Formula & Symmetry & Case & Method & Remark & Result & expt. \\
\hline
ZrTi4NbN6 & P3m1 & neutral N vacancy (site 4 of 6), 48-atom cell & DFT-r2SCAN & doubtful: the cells may differ in a second way, such as a distortion that only some of them made, so their differences needn't come from the stated change & density of states within about 0.4 eV of the Fermi level 0.396 states/eV per atom & - \\
Bi2Sb2S3Te3 & - & sheet & TASK & - & electron affinity 4.1 eV & - \\
Mn$_3$Fe$_3$Co intermetallic & R3m & - & MEAM (force field) & not the ground state & shear modulus (Hill average) 45.81 GPa; Young's modulus (Hill average) 125.6 GPa; elastic constant C11 244.0 GPa; elastic constant C12 127.3 GPa; elastic constant C13 112.1 GPa; elastic constant C33 263.5 GPa & - \\
Sr2IrCuO6 & I4/m & (100) surface, 10.6 Å film & DFT-PBEsol & not the ground state & density of states within about 0.2 eV of the Fermi level 0.364 states/eV per atom; spin polarisation near the Fermi level 7.62 %; largest spin moment on one atom 0.896 μB & - \\
Mo$_4$S$_7$Te & Cm & neutral vacancy on the molybdenum sublattice (site 2 of 4), 24-atom supercell & HSE06+D3(BJ) & - & calculated widest gap near the Fermi level 0.849 eV; calculated gap between filled and empty levels 0.849 eV & - \\
CuTa2O6 & P-1 & - & HISS & not the ground state; doubtful & calculated widest gap near the Fermi level 4.512 eV & CuTa2O6 (phase not stated): band gap 2.4 eV (approximate) \\
TaCoNiAl & F-43m & (110) surface, 8.3 Å film & DFT-PBEsol & - & density of states within about 0.2 eV of the Fermi level 0.822 states/eV per atom & - \\
TaPt$_2$Pd intermetallic & Pmmn & - & DFT-r2SCAN & - & lattice constant a 4.571 Å; lattice constant b 5.552 Å; lattice constant c 4.864 Å; density 18.23 g/cm³; mean distance to the nearest neighbour 2.764 Å; shortest distance between two atoms 2.761 Å & - \\
Zr$_2$Nb$_2$Pd intermetallic & I4/mmm & neutral vacancy on the palladium sublattice, 25-atom supercell & DFT-r2SCAN & - & mean outward shift of the defect site's first shell of neighbours -0.039 Å; largest shift of a host atom 0.052 Å & - \\
ScBiSe (scandium bismuth selenide) & P4/nmm & (110) facet, slab thickness = 10.8 Å & TM & doubtful: it includes the strain energy of another functional's geometry & surface energy 0.5 J/m2 & - \\
In3Ga3P4As2 & P1 & Si substituting for As (site 1 of 2), 1 in 6 & BEEF-vdW & doubtful: it includes the strain energy of another functional's geometry & substitution energy 1.5 eV & - \\
BaZnGa intermetallic & P6$_3$/mmc & - & DFT-PBEsol & - & elastic constant C33 56.40 GPa; elastic constant C44 13.69 GPa; Poisson's ratio (Hill average) 0.332; longitudinal speed of sound in a polycrystal 3.233 km/s; transverse speed of sound in a polycrystal 1.623 km/s; elastic Debye temperature 179.5 K & - \\
PbO (lead oxide) & Pnma & - & BEEF-vdW & doubtful & mean electron mass 0.30 m_e & - \\
Li$_2$TaO$_3$ (lithium tantalum oxide) & C2/m & neutral vacancy on the tantalum sublattice, 36-atom simulation cell, with respect to the elemental phases & DFT-HSE06 & doubtful: it includes the strain energy of another functional's geometry & defect formation energy -0.2 eV & - \\
Ga8S8Te3Se & Pmm2 & - & CAM-B3LYP & - & calculated band gap 5.8 eV & - \\
CoNiCu & P4mm & (110) surface, 3.5 Å film & DFT-HSE06 & doubtful & work function 4.4 eV & - \\
MgZn$_3$SeTe$_3$ & R3m & neutral zinc antisite on the tellurium site (site 3 of 3), 32-atom supercell & r2SCAN0 & doubtful & net spin moment of the cell 0.250 μB; largest spin moment on one atom 0.036 μB & - \\
SrLa2 & P-3m1 & (10-10) surface, 16.4 Å film & DFT-r2SCAN & - & surface energy 0.6 J/m2 & - \\
Nb$_2$Sn$_2$S$_7$Se & P3m1 & - & HSE06+D3(BJ) & - & density of states within about 0.4 eV of the Fermi level 0.280 states/eV per atom & - \\
Y$_3$Zn$_2$Ga intermetallic & P4/mmm & neutral oxygen in an interstitial position, 24-atom supercell & HSE12s & - & density of states within about 0.4 eV of the Fermi level 0.545 states/eV per atom & - \\
K$_2$CdCl$_4$ (potassium cadmium chloride) & C2/m & (100) facet, slab thickness = 17.2 Å & r2SCAN+D3(BJ) & - & ionization energy 6.4 eV & - \\
Ag2GeS3 & Cc & - & DFT-PBEsol & - & calculated smallest direct gap 0.289 eV & Ag2GeS3 (Cmc21): smallest direct gap 2.13 eV (powder, UV-vis diffuse reflectance) \\
HfZrS$_2$Se$_2$ & P2$_1$/m & neutral selenium antisite on the hafnium site, 24-atom supercell & r2SCAN+D3(BJ) & - & calculated widest gap near the Fermi level 1.032 eV; calculated gap between filled and empty levels 1.032 eV & - \\
Sc$_2$Pt$_4$AlGe (scandium platinum aluminum germanide) & Amm2 & (010) facet, slab thickness = 3.5 Å & DFT-PBEsol & doubtful & density of states within about 0.2 eV of the Fermi level 0.561 states/eV per atom & - \\